First-principles data

DFT (PBEsol) predicts that hexagonal Zr2MoB6 (P6/mmm) has a frequency of the lowest Γ-point optical mode (negative values denote imaginary frequencies) of 204.1 cm⁻¹, a basal-plane resistivity due to electron-phonon scattering at 300 K of 25.28 uOhm cm, a ρ_c (phonon-limited, 300 K) of 24.10 uOhm cm, a λ of 0.968 and a mean free path l_e of conduction electrons at 300 K of 4.091 nm.
r2SCAN meta-GGA gives orthorhombic PdSe2F (C2221) a calculated density of 6.170 g/cm³, an average nearest-neighbor distance ⟨d_NN⟩ of 2.230 angstrom, a cell parameter a of 6.557 angstrom, a b-axis length of 7.822 angstrom, a lattice parameter c of 5.947 angstrom and a Se-site bond distance averaged over the first neighbor shell of 2.263 angstrom.
HLE17 predicts that triclinic MgAl2SeSTe2 (P1) (remark: doubtful) has a harmonic mean of the directional hole effective masses of 0.746 mₑ.
DFT (PBEsol) gives rhombohedral ordered Hg0.6Zn0.4Se (R3m) a mean atomic volume of 26.2 A^3/atom.
TASK gives Al2ZnGeN4 (I-4) a calculated minimum direct band gap of 4.023 eV.
DFT-LDA gives tetragonal YZn2Ga2 (I4/mmm) (under 4.5 GPa pressure) a mean atomic volume of 16.2 A^3/atom.
r2SCAN meta-GGA predicts that monoclinic InBiS2 (P2/c) has a formation energy of -0.56 eV per atom.
r2SCAN meta-GGA predicts that tetragonal lanthanum orthovanadate has a mean atomic volume of 15.2 A^3/atom. In experiments on LaVO4 (P21/c), the volume is 13.90 Å³/atom (293 K, diffraction).